DFT-PBEsol gives L12 scandium trialuminide in Pm-3m, No. 221 (under 20 GPa pressure) (remark: without LO-TO splitting) a highest-frequency Γ mode without LO–TO splitting of 428 1/cm.

DFT-PBEsol predicts that aluminum hydride in R-3c, No. 167 (under 3 GPa pressure) (remark: without LO-TO splitting) has a highest-frequency Γ mode without LO–TO splitting of 1953 1/cm.

revPBE predicts that L10 titanium aluminide ((001) biaxial strain, ε = +3%) (remark: without LO-TO splitting) has a highest-frequency Γ mode without LO–TO splitting of 301 1/cm.

DFT-PBEsol gives AlBNAs in R3m (at 6 GPa) (remark: without LO-TO splitting) a highest-frequency Γ mode without LO–TO splitting of 900 1/cm.

PET-OMat-S+D3(BJ) (machine-learned potential) gives 2H-SiC in P63mc (remark: without LO-TO splitting) a highest-frequency Γ mode without LO–TO splitting of 834 1/cm. In experiments on SiC (3C (zinc blende), F-43m), the highest zone-centre phonon is 797.5 cm⁻¹ (292 K, FTIR reflectance).

DFT-PBEsol gives Al2Sn in Fm-3m (remark: without LO-TO splitting) a highest-frequency Γ mode without LO–TO splitting of 186 1/cm.

PET-OMat-S (machine-learned potential) gives VGa2 in P6/mmm, No. 191 (remark: without LO-TO splitting) a highest-frequency Γ mode without LO–TO splitting of 224 1/cm.

DFT-PBEsol gives B2 rhodium aluminide (under 3 GPa pressure) (remark: without LO-TO splitting) a highest-frequency Γ mode without LO–TO splitting of 299 1/cm.

DFT-r2SCAN gives Ta2RuAl in I4/mmm (remark: without LO-TO splitting) a highest-frequency Γ mode without LO–TO splitting of 348 1/cm.

PET-MAD-S 1.6 (machine-learned potential) gives Ta2WCN2 in P-6m2, No. 187 (remark: without LO-TO splitting) a highest-frequency Γ mode without LO–TO splitting of 738 1/cm.

DFT-PBEsol predicts that C15 LaIr2 (remark: without LO-TO splitting) has a highest-frequency Γ mode without LO–TO splitting of 202 1/cm.

DFT-PBEsol predicts that zinc-blende aluminum phosphide in F-43m, No. 216 (remark: without LO-TO splitting) has a highest-frequency Γ mode without LO–TO splitting of 434 1/cm. Experiment gives it a zone-centre TO phonon of 54.6 meV (300 K).

DFT-PBEsol predicts that D022 tantalum trialuminide (remark: without LO-TO splitting) has a highest-frequency Γ mode without LO–TO splitting of 360 1/cm.

DFT-PBEsol gives cesium silver bismuth chloride double perovskite (under 2 GPa pressure) (remark: without LO-TO splitting) a highest-frequency Γ mode without LO–TO splitting of 301 1/cm. Experiment gives Cs2AgBiCl6 (Fm-3m) at ambient pressure a highest zone-centre phonon of 282 cm⁻¹ (powder, Raman).

rev-vdW-DF2 predicts that B2PSb in R3m, No. 160 ((0001) biaxial strain, ε = +3%) (remark: without LO-TO splitting) has a highest-frequency Γ mode without LO–TO splitting of 728 1/cm.

DFT-PBEsol predicts that Pb2SnS3 in I4/mmm (remark: without LO-TO splitting) has a highest-frequency Γ mode without LO–TO splitting of 200 1/cm.

MEAM (force field) gives NiAl2 in P-3m1, No. 164 (remark: without LO-TO splitting) a highest-frequency Γ mode without LO–TO splitting of 314 1/cm.

DFT-PBEsol gives vanadium monoxide in Pm-3m, No. 221 (remark: without LO-TO splitting) a highest-frequency Γ mode without LO–TO splitting of 562 1/cm.

DFT-PBEsol predicts that halite (sodium chloride) (under 4 GPa pressure) (remark: without LO-TO splitting) has a highest-frequency Γ mode without LO–TO splitting of 222 1/cm. In the lab, NaCl (Fm-3m) shows a highest zone-centre phonon of 164 cm⁻¹ (film, far-infrared transmission).

DFT-PBEsol predicts that In2AlN3 in P-3m1, No. 164 (remark: without LO-TO splitting) has a highest-frequency Γ mode without LO–TO splitting of 604 1/cm.

DFT-PBEsol gives delafossite copper indium oxide in R-3m, No. 166 (remark: without LO-TO splitting) a highest-frequency Γ mode without LO–TO splitting of 661 1/cm. When it is measured, the highest zone-centre phonon is 678 cm⁻¹ (3-layer polytype, powder, Raman).

PET-OMAD-S (machine-learned potential) gives Ir3Pt in P-6m2, No. 187 (remark: without LO-TO splitting) a highest-frequency Γ mode without LO–TO splitting of 204 1/cm.

DFT-PBE gives Au2BiSn in P-6m2 (remark: without LO-TO splitting) a highest-frequency Γ mode without LO–TO splitting of 146 1/cm.

DFT-PBEsol gives MoZr2C2N in P3m1 (remark: without LO-TO splitting) a highest-frequency Γ mode without LO–TO splitting of 610 1/cm.